Computed values

RPBE gives rutile SnO2 (P42/mnm) an aggregate shear modulus of 81.7 GPa, an orientation-averaged Young's modulus of 209 GPa, a polycrystalline Poisson's ratio ν of 0.278, an elastic stiffness coefficient c11 of 194 GPa, an elastic stiffness coefficient c12 of 121 GPa and an elastic stiffness coefficient c13 of 117 GPa. As measured, it has a shear modulus of 101.8 GPa (rutile), a Young's modulus of 263 GPa (298 K), a Poisson's ratio of 0.29 (single crystal, Voigt-Reuss-Hill average of ultrasonic elastic constants), a C11 of 261.7 GPa (single crystal), a C12 of 177.2 GPa (single crystal) and a C13 of 156 GPa (single crystal, ultrasonic pulse superposition).
vdW-DF3-opt2 gives EuLi2GeS4 (#121) an E_f of -1.31 eV/atom.
DFT-HSE06 gives Cs2SO4 (#62) (remark: without LO-TO splitting) an ω_max(Γ) of 1163 cm⁻¹.
OFR2 gives stannite Cu2ZnGeSe4 (I-42m) a lattice parameter a of 5.545 angstrom and a c-axis lattice parameter of 11.106 angstrom. When it is measured, a = 5.62, c = 11.06 Å (stannite).
optB86b-vdW gives LiCrGe2O6 (P21/c) a bulk modulus of 107 GPa.
DFT (LDA) predicts that rock-salt AgF (remark: without LO-TO splitting) has an ω_max(Γ) of 211 cm⁻¹. In experiments on it, the zone-centre TO phonon is 176 cm⁻¹ (low temperature).
DFT (LDA) predicts that pyrite FeS2 (Pa-3) has an E_f of -0.78 eV/atom. As measured, it has a formation enthalpy of -178.2 kJ/mol, or -0.6156 eV/atom (pyrite, 298 K).
BEEF-vdW gives ThSi2 (P6/mmm) an E_f of -0.61 eV/atom. As measured, it has a formation enthalpy of -174.1 kJ/mol, or -0.6015 eV/atom (hexagonal, 298 K).
rev-vdW-DF2 predicts that orthorhombic CaGeO3 perovskite has a bulk modulus of 176 GPa. Experimentally, it has a bulk modulus of 194 GPa (GdFeO3-type perovskite, isothermal, from high-pressure compression).
B3LYP gives chalcopyrite GaAgS2 (#122) (on the r2SCAN structure) a calculated electronic band gap of 2.51 eV. In the lab, it shows a band gap of 2.7 eV (300 K, thermal gap).
r²SCAN, corrected for spin-orbit coupling gives Ta2Ba3Se9 (#14) an E_f of -1.51 eV/atom.
RPBE predicts that rock-salt RbCl has a calculated direct gap E_g^dir of 4.86 eV. In the lab, RbCl (Fm-3m) shows a band gap of 8.2 eV (rocksalt, 80 K, direct, Γ15(3/2)-Γ1 interband threshold, optical absorption).
PBE+D3 predicts that Ag2KSbS4 (#121) has a V/N of 24.5 Å³ per atom. Measurements on Ag2KSbS4 (I-42m) find a volume of 25.01 Å³/atom (diffraction).
SCAN predicts that CaB3O3(OH)5·4H2O (#14) (remark: it relaxed far from the starting structure) has a lattice parameter a of 8.307 angstrom, a b of 11.285 angstrom, a c-axis lattice parameter of 10.883 angstrom and an angle β between lattice vectors a and c of 112.91 °.
DFT (LDA) gives rock-salt SrS an E_f of -2.27 eV/atom. Measurements on SrS (Fm-3m) find a formation enthalpy of -468.6 kJ/mol.
rVV10 gives xenotime-type LuPO4 a V/N of 11.8 Å³ per atom. When LuPO4 (I41/amd) is measured, the volume is 11.40 Å³/atom (diffraction).